Computed values

C18H16O4S2 in P21/c, at 2 GPa by rVV10 => calculated band gap 2.49 eV
CdSnSSe in P2/m, No. 10, -0.8% biaxial strain in the (001) plane by r²SCAN (remark: doubtful: the gap is so narrow that the bands may be crossed or inverted) => calculated band gap 0.10 eV
AuGaSe2 in Ibam by rev-vdW-DF2 => calculated band gap 0.39 eV
ZnCdMgSe3 in Imm2, No. 44 by PBEsol+D3(BJ) => calculated band gap 1.34 eV
YbLaH2O4 in Pm, No. 6 by HSE06 (remark: 4f levels left out) => calculated band gap 5.41 eV
ZrW3S7Se, 2D form by HSE06 => calculated band gap 0.00 eV
ScBr2I in C2/m, No. 12, -2.4% biaxial strain in the (001) plane by RS-DDH => calculated band gap 4.09 eV
inverse perovskite Sr3GeO in Pnma, No. 62 by HSE06 => calculated band gap 0.86 eV
CuAu-ordered In0.5Ga0.5P in P-4m2, No. 115, on the lattice of InAlP2 by r²SCAN => calculated band gap 1.36 eV [observed: unstrained In0.5Ga0.5P (alloy, F-43m): band gap = 1.9 eV (295 K)]
AlSiO3 in P-31m, No. 162, +1% biaxial strain in the (0001) plane by r2SCAN-L => calculated band gap 5.56 eV
GeBi2Te4 in R-3m, No. 166, -2.4% uniaxial strain along [11-20] by HSE06 => calculated band gap 1.00 eV [observed: unstrained GeBi2Te4 (R-3m): band gap = 0.23 eV]
Co3RuW2 in R-3m, No. 166 by WC => calculated band gap 0.00 eV
BiMg2KNaSb in Aem2, No. 39 by GW (G₀W₀@r2SCAN) => calculated band gap 1.32 eV
CuSn2Sb3 in Cm, +1% biaxial strain in the (001) plane, other dimensions held by r²SCAN => calculated band gap 0.00 eV
ScLuSi2 in Amm2, No. 38 by HSEsol => calculated band gap 0.00 eV
Ga3Au4P3 in P3m1, No. 156 by revTPSS => calculated band gap 0.00 eV
alpha-AlAgO2, -2.4% uniaxial strain along [1-100], other dimensions held by HSE06 => calculated band gap 2.85 eV [observed: unstrained AlAgO2 (R-3m): optical gap = 3.6 eV (powder, diffuse reflectance)]
TiSn2Te6 in R-3, R-3 order with 67% unlike pairs by LDA => calculated band gap 0.00 eV
CdMgGe2As4 in C2, No. 5, I-4 order by HSE06 => calculated band gap 1.03 eV
Ti2Ta in P63/mmc, No. 194 by HSE06 => calculated band gap 0.00 eV
Cu3Ni2 in Immm, No. 71, +2% biaxial strain in the (100) plane by HISS => calculated band gap 0.00 eV
CoCaF5 in C2/m, No. 12, -3% biaxial strain in the (001) plane by HSE06 => calculated band gap 4.44 eV
Al2PdCo2IrMn2 in Imma, No. 74 by optPBE-vdW => calculated band gap 0.00 eV
Ni3Tl2Se4 in Fmmm, No. 69 by LC-ωPBE => calculated band gap 4.39 eV
Cr3AlN2 in P63/mmc by HSE06 => calculated band gap 0.00 eV
CoLi5SeO2 in P4/mmm, No. 123 by GW (G₀W₀@HSE06) => calculated band gap 1.88 eV
Sc2Se3 in Pnma by PBE0-1/3 => calculated band gap 2.12 eV [observed: Sc2Se3 (Fddd): band gap = 2.13 eV]
Ag4SiGeS6 in P1, No. 1, +2% uniaxial strain along [100] by WC => calculated band gap 0.70 eV
AlIn5P4Sb2 in Cm, No. 8, +0.5% uniaxial strain along [010] by vdW-DF-C09 => calculated band gap 0.00 eV
cubic TaKO3, +2% biaxial strain in the (110) plane by DD-PBE0 => calculated band gap 3.48 eV [observed: unstrained TaKO3 (perovskite, Pm-3m): band gap = 3.6 eV]
MnFe3Pt in I4mm by PBEsol+DMFT => calculated band gap 0.00 eV
Cd2Sn6TeSe7 in I4/mmm, No. 139 by PBEsol => calculated band gap 0.00 eV